1. TiZrC2 in P4/mmm: SCAN electronic density of states near the Fermi level (within about 0.2 eV) 0.132 states/eV per atom
2. ordered Mg0.25Zn0.75O in No. 115: rigid-ion Morse (force field) (remark: without LO-TO splitting) highest phonon wavenumber at q = 0 (without LO–TO splitting) 675 cm^-1
3. Zr2TiPtSi4 in Pm, +1% biaxial strain in the (001) plane: PET-MAD-S 1.6 (machine-learned potential) atomic volume 17 Å3/atom
4. In2Ba in No. 129, -4.5% uniaxial strain parallel to [110]: PBE+D3 (remark: doubtful) E_strain 9.016 meV per atom
5. rhombohedral BiFeO3 in R3c, at 7.5 GPa: SevenNet-l3i5 (machine-learned potential) lowest q = 0 optical phonon frequency ν_opt (minus sign if imaginary) 103.5 cm^-1
6. AgCuCl2 in P3m1, +3.6% biaxial strain in the (0001) plane, other dimensions held: LDA (remark: doubtful: the gap is so narrow that the bands may be inverted) conduction-band effective mass 0.16 m0
7. SnGeS2 in Pmn21: GLLB-SC directional harmonic mean hole mass ⟨1/m_h*⟩⁻¹ 0.358 m0
8. hexagonal MgCsCl3, biaxially strained by -3.6% in the (0001) plane, cell otherwise fixed: PBE total (electronic + ionic) dielectric constant 7
9. W6Mo in Fmmm, -1% biaxial strain in the (010) plane: PBEsol calculated bandgap 0.0 eV
10. ScSn3N4 in Pm-3m: PBE (remark: without LO-TO splitting) highest phonon wavenumber at q = 0 (without LO–TO splitting) 314 cm^-1
11. Sr2ZrTiO6 in P4/mmm, at 3 GPa: PBEsol cell parameter a 5.633 Å, unit-cell parameter c 4.018 Å, density 5.343 g/cm3, average distance from each atom to its closest neighbor 2.130 Å, average distance from the Zr site to its 6 nearest neighbors 2.040 Å
12. SnSrLi2S4 in No. 121, +2.4% uniaxial strain parallel to [100]: PBE+D3(BJ) directional harmonic mean hole mass ⟨1/m_h*⟩⁻¹ 0.746 m0, E_strain 2.519 meV per atom, σ_uniaxial (tensile > 0) 1.638 GPa
13. Ga2Al3AsSb4 in Imm2: AM05 calculated min. direct gap 0.406 eV
14. Ti2SnBa3O9 in No. 123, pressurized to 16 GPa: r2SCAN calculated bandgap 2.3 eV
15. In2AsAl2N5 in No. 160: PBE+SOC electronic density of states near the Fermi level (within about 0.2 eV) 0.081 states/eV per atom
16. AlPdLi2 in No. 216: r2SCAN electronic density of states near the Fermi level (within about 0.2 eV) 0.350 states/eV per atom, Fermi velocity averaged over the Fermi surface 9.022 10⁵ m/s
17. AgPO3 in No. 227: PBE calculated bandgap 0.3 eV
18. hcp Mg: RPBE+D3 (remark: doubtful) Fermi velocity averaged over the Fermi surface 9.117 10⁵ m/s
19. NiAs-type NbS, (0001)-plane biaxial strain: +2%: CHGNet 0.3.0 (machine-learned potential) atomic volume 16 Å3/atom [observed: unstrained NbS (P63/mmc): volume = 15.42 Å³/atom (diffraction)]
20. Pb2HfSnSe6 in P4/mmm, at 2.5 GPa: PET-MAD-S 1.6 (machine-learned potential) atomic volume 27 Å3/atom
21. Fe3LaSrO7 in No. 35: PBE+U cell parameter a 11.57 Å, cell length b 11.62 Å, unit-cell parameter c 5.435 Å
22. BaHf2O5 in C2/m, +0.75% uniaxial strain along [010]: PBEsol calculated min. direct gap 3.715 eV
23. zinc-blende AlP in F-43m: r2SCAN atomic volume 20 Å3/atom
24. YLaTe6 in No. 38, (001)-plane biaxial strain: +1.6%: PBE+D3(BJ) maximum first-shell bond length around lanthanum 3.373 Å, strain perpendicular to the (001) plane -1.026 %
25. ordered Zn0.25Cd0.75Se in No. 121, -1.6% uniaxial strain parallel to [110]: LDA calculated min. direct gap 0.586 eV
26. alpha-quartz GeO2: HSE06@PBE calculated bandgap 5.1 eV [observed: band gap = 6.6 eV (hexagonal, quartz type)]
27. Ni10ZrSr in No. 191: PBE calculated bandgap 0.0 eV
28. ordered CuS0.5Se0.5 in No. 156, +0.75% uniaxial strain parallel to [0001]: PBE cell parameter a 3.883 Å, unit-cell parameter c 17.25 Å, density 5.265 g/cm3, average distance from each atom to its closest neighbor 2.312 Å, shortest S–neighbor distance in the first coordination shell 2.248 Å, maximum first-shell bond length around sulfur 2.402 Å
29. Mn2Zn2Ta2O9 in P-3c1: PBE+U atomic volume 12 Å3/atom
30. Al2CuCd in No. 164: PET-MAD-S 1.6 (machine-learned potential) lowest q = 0 optical phonon frequency ν_opt (minus sign if imaginary) 47.43 cm^-1
31. MoWSeTe2S in No. 156, (0001)-plane biaxial strain: +1.5%: rev-vdW-DF2 cell parameter a 3.434 Å, unit-cell parameter c 13.23 Å, density 7.944 g/cm3, average distance from each atom to its closest neighbor 2.584 Å, shortest Se–neighbor distance in the first coordination shell 2.563 Å, maximum first-shell bond length around selenium 2.563 Å
32. AuCu3-type In3Y in No. 221: PET-OMAD-S (machine-learned potential) bulk modulus B 60 GPa